Task: estimate the PET-MAD-S 1.6 (machine-learned potential) result for SrSnSe2 (No. 166).
Answer: volume per atom 29.4 Å3/atom

Task: estimate the PET-OMat-S+D3(BJ) (machine-learned potential) result for CuGaBr4 (No. 10).
Answer: volume per atom 24.6 Å3/atom

Q: What does PBEsol give for SnSi3CGe3 (No. 38)?
A: The volume per atom is 19.7 Å3/atom.

Q: What does PBE give for rock-salt PbTe (Fm-3m)?
A: The volume per atom is 35.4 Å3/atom.
Experimentally, it has a volume of 33.36 Å³/atom (120 K, diffraction).

Task: estimate the MACE-MPA-0 (machine-learned potential) result for MgCd2SeTe2 (No. 156).
Answer: volume per atom 33.6 Å3/atom

Q: What does PBE give for CdZn2O3 (P3m1)?
A: The volume per atom is 13.8 Å3/atom.

Task: estimate the PBE+D3 result for InAlS3 (No. 155).
Answer: volume per atom 19.7 Å3/atom

Task: estimate the rev-vdW-DF2 result for AsGaSe2Te (No. 8).
Answer: volume per atom 24.4 Å3/atom

Task: estimate the PBE result for SnSiO4 (No. 31).
Answer: volume per atom 10.2 Å3/atom

Task: estimate the r2SCAN result for B2 NiAl (Pm-3m).
Answer: volume per atom 11.7 Å3/atom
Measurements on it find a volume of 11.96 Å³/atom (diffraction).

Task: estimate the r2SCAN result for tetragonal YOF.
Answer: volume per atom 13.3 Å3/atom
In the lab, YOF (R-3m) shows a volume of 13.10 Å³/atom (diffraction).

Q: What does non-SCC DFTB (tight binding) give for 2H-SiC (P63mc)?
A: The volume per atom is 10.6 Å3/atom.
When it is measured, the volume is 10.34 Å³/atom (diffraction).

Q: What does PET-OMat-S (machine-learned potential) give for RuIr2NiSi8 (No. 47)?
A: The volume per atom is 15.0 Å3/atom.

Q: What does PBE give for In2CTe (No. 160)?
A: The volume per atom is 25.4 Å3/atom.

Q: What does PET-OMat-S+D3(BJ) (machine-learned potential) give for W3MoSe4Te4 (No. 6)?
A: The volume per atom is 22.4 Å3/atom.

Task: estimate the MACE-MPA-0+D3(BJ) (machine-learned potential) result for Y2InGaO6 (No. 146).
Answer: volume per atom 13.0 Å3/atom